When Sn2ZrGeS4Se4 (C2) (on the lattice of Sn2TiGeS4Se4) is calculated with r2SCAN meta-GGA, the average nearest-neighbour interatomic distance is 2.374 Å and the average nearest-neighbor distance at the 4-coordinate Zr site is 2.481 Å.

When WC-type niobium nitride (P-6m2) (-3% biaxial strain in the (0001) plane) is calculated with r2SCAN meta-GGA, the strain component in the direction normal to (0001) is 1.130 %.

We ran AM05 on tetragonal tungsten disilicide (I4/mmm) and found that its lowest zone-center optical phonon frequency (negative if imaginary) is 268.5 cm⁻¹.

We ran DFT (PBE) on LaYLu2O6 (Pm) and found that its directionally averaged hole effective mass (harmonic mean) is 1.112 m0.

When Sn3P4 (P63/m) is calculated with PET-MAD-S 1.6 (machine-learned potential), the elastic stiffness constant C44 is 16.09 GPa, the polycrystalline Poisson's ratio ν (Hill average) is 0.330, the v_L (polycrystal) is 4.327 km/s, the isotropic aggregate V_S is 2.178 km/s and the Debye temperature Θ_D from the average sound velocity is 234.9 K.

We ran MACE-MPA-0 (machine-learned potential) on NbZrWN3 (I4mm) and found that its elastic stiffness constant C44 is 66.55 GPa, its highest phonon frequency at q = 0 for the cell used in the calculation is 623.0 cm⁻¹, its polycrystalline Poisson's ratio ν (Hill average) is 0.356, its v_L (polycrystal) is 6.935 km/s, its isotropic aggregate V_S is 3.277 km/s and its Debye temperature Θ_D from the average sound velocity is 487.3 K.

We ran rev-vdW-DF2 on Ge2SbAlTe5 (P3m1) (at 1 GPa) and found that its atomic volume is 27.8 Å³ per atom.

When NaBa2Ta3O10 (P4/mmm) is calculated with r2SCAN meta-GGA, the formation energy is -3.09 eV per atom.

When SnPt2S6 (P-3m1) is calculated with PBE+D3(BJ), the unit cell dimension a is 3.605 Å, the c-axis length is 15.34 Å, the crystallographic density D_x is 6.746 g cm⁻³ and the average nearest-neighbour interatomic distance is 2.455 Å.

When an atomically thin sheet of WVS4 (+0.8% biaxial strain in its plane) is calculated with DFT (PBEsol) (remark: without LO-TO splitting), the ω_max(Γ) is 422 cm⁻¹.

We ran DFT (PBE) on YScInN3 (Pm) and found that its conduction-band effective mass is 0.47 m0.

When Na6AsBi (P-6m2) is calculated with PET-MAD-S 1.6 (machine-learned potential), the elastic stiffness constant C44 is 6.63 GPa, the polycrystalline Poisson's ratio ν (Hill average) is 0.289, the v_L (polycrystal) is 3.260 km/s, the isotropic aggregate V_S is 1.775 km/s and the Debye temperature Θ_D from the average sound velocity is 194.7 K.

We ran DFT-LDA on tellurium diiodide (TeI2) (P42/mnm) and found that its atomic volume is 43.5 Å³ per atom.

We ran r2SCAN meta-GGA on Sn4Ge4SeTe7 (Cm) and found that its shortest Se–neighbor distance in the first coordination shell is 2.571 Å and its longest Se bond length in the first coordination shell is 3.334 Å.

When HfVO4 (P21) (no spin) is calculated with DFT (PBE) (remark: doubtful), the energy difference E − E_FM (reference initialized as FM) is 228.1 meV per V atom.

When arsenic pentoxide (As2O5) (Fdd2) (-2.4% biaxial strain in the (100) plane) is calculated with DFT (PBEsol), the unit cell dimension a is 8.786 Å, the b is 17.32 Å, the c-axis length is 5.530 Å, the crystallographic density D_x is 3.628 g cm⁻³, the average nearest-neighbour interatomic distance is 1.681 Å and the shortest As–neighbor distance in the first coordination shell is 1.624 Å. Experimentally, unstrained As2O5 (phase not stated) has a density of 4.32 g/cm³ (described as amorphous powder).

When YZn2 (Fd-3m) (on the lattice of HfZn2) is calculated with MACE-MPA-0 (machine-learned potential), the v_L (polycrystal) is 5.708 km/s, the isotropic aggregate V_S is 2.858 km/s and the Debye temperature Θ_D from the average sound velocity is 375.5 K.

When LuYAl2O6 (P4/mmm) (at 8 GPa) is calculated with MACE-MPA-0 (machine-learned potential), the atomic volume is 9.6 Å³ per atom.

When MnFe7 (Cmmm) is calculated with WC, the density of states N(E) averaged over approximately E_F ± 0.2 eV is 0.960 states/eV per atom, the near-E_F spin polarization is 46.56 % and the largest local spin magnetic moment μ_spin is 2.201 μB.

We ran DFT-LDA on InGaAl2P4 (Cm) (-3% biaxial strain in the (001) plane) and found that its conduction-band effective mass is 0.33 m0.

When Hg3AsSe4I (P63mc) is calculated with HSE06@PBE, the calculated band-gap energy is 1.99 eV. Experiment gives Hg3AsSe4I (P63mc) a band gap of 2.13 eV (optical absorption).

We ran DFT (PBE) on Ta2NbSi6 (C222) (+6.75% shear strain between [100] and [001]) and found that its average nearest-neighbour interatomic distance is 2.564 Å, its shortest Nb–neighbor distance in the first coordination shell is 2.576 Å and its longest Nb bond length in the first coordination shell is 2.852 Å.

We ran DFT (PBEsol) on LiMgCl2 (P4/mmm) (at 10 GPa) and found that its elastic stiffness constant C44 is -7.39 GPa.

We ran PET-OMat-S (machine-learned potential) on TaSi5C5Sn (P3) and found that its G_Hill is 97.09 GPa, its E_Hill is 243.9 GPa, its elastic stiffness constant C11 is 285.1 GPa, its elastic stiffness constant C12 is 118.4 GPa, its elastic stiffness constant C13 is 75.87 GPa and its elastic stiffness constant C33 is 393.6 GPa.

When TaMoCuAl5 (P4/mmm) is calculated with r2SCAN meta-GGA, the unit cell dimension a is 3.786 Å, the c-axis length is 8.357 Å, the crystallographic density D_x is 6.589 g cm⁻³, the average nearest-neighbour interatomic distance is 2.677 Å, the shortest Ta–neighbor distance in the first coordination shell is 2.677 Å and the longest Ta bond length in the first coordination shell is 2.912 Å.

When PbGe2Te3 (P-3m1) (+1% biaxial strain in the (0001) plane, other dimensions held) is calculated with DFT (PBE), the E(ε) − E(0) is 1.730 meV/atom and the half-trace of the in-plane stress tensor (compression negative) is 0.980 GPa.

When Gd2NiIn8 (P4/mmm) is calculated with PBE+U, the unit cell dimension a is 4.650 Å and the c-axis length is 12.18 Å.

When MoSiC2 (P-4m2) is calculated with r2SCAN meta-GGA, the density of states N(E) averaged over approximately E_F ± 0.2 eV is 0.684 states/eV per atom and the average v_F is 3.823 10⁵ m/s.

When BaPbZr2O6 (P4/mmm) (-1% biaxial strain in the (001) plane) is calculated with DFT (PBE), the atomic volume is 14.7 Å³ per atom.

When In2GaAl2P5 (Cm) is calculated with PET-OMAD-S (machine-learned potential), the atomic volume is 22.2 Å³ per atom.

We ran LDA (VWN) on Hf3ZrC3As (Pmmm) and found that its density of states N(E) averaged over approximately E_F ± 0.2 eV is 0.236 states/eV per atom.

When Ru2Ni5Ge2Si2 (P3m1) is calculated with MACE-MPA-0 (machine-learned potential), the atomic volume is 12.9 Å³ per atom.